{"formula": "Zr3S2Se4", "sg": "P-3m1", "xc": "HSE12s", "computed band-gap energy [eV]": 0.94}
{"formula": "MgAg2Al2", "sg": "C2/m", "case": "at 4.5 GPa", "xc": "r²SCAN+rVV10", "near-Fermi-level density of states (DOS, window half-width ≈ 0.2 eV) [states/eV per atom]": 0.230}
{"formula": "β-cristobalite-type germanium dioxide", "sg": "I-42d", "experimental value": "GeO2 (P42/mnm): thermal conductivity 52.9 W/(m K) (film, 1100 nm, along c, 300 K, time-domain thermoreflectance)", "xc": "r2SCAN", "Tr(κL)/3 at 300 K [W/(m·K)]": 12.09, "phonon thermal conductivity κph in the plane normal to c at 300 K [W/(m·K)]": 13.50, "c-axis lattice thermal conductivity at 300 K [W/(m·K)]": 9.280, "average lattice thermal conductivity of the isotopically pure crystal at 300 K [W/(m·K)]": 12.27}
{"formula": "cadmium magnesium sulfide Cd5MgS6", "sg": "C2/m", "xc": "r2SCAN", "enthalpy of formation [eV per atom]": -0.90}
{"formula": "AlN (aluminum nitride)", "sg": "R3m", "case": "+1.6% axial strain in the [0001] direction", "experimental value": "unstrained AlN (P63mc): volume 10.43 Å³/atom (diffraction)", "xc": "r2SCAN", "volume [Å³/atom]": 10.5}
{"formula": "B2 CoFe", "sg": "Pm-3m", "experimental value": "saturation moment per atom 2.42 μB (ordered alloy)", "xc": "r²SCAN+SOC", "net spin moment [μB/atom]": 2.40}
{"formula": "Sr-Hg-Ga compound SrHg3Ga", "sg": "I4mm", "xc": "HSE06", "remark": "without LO-TO splitting", "ω_max(Γ) [cm⁻¹]": 166}
{"formula": "indium aluminum phosphide InAl5P6", "sg": "C222", "case": "cell parameters taken from InAl5As6", "xc": "HSE06", "computed band-gap energy [eV]": 2.48}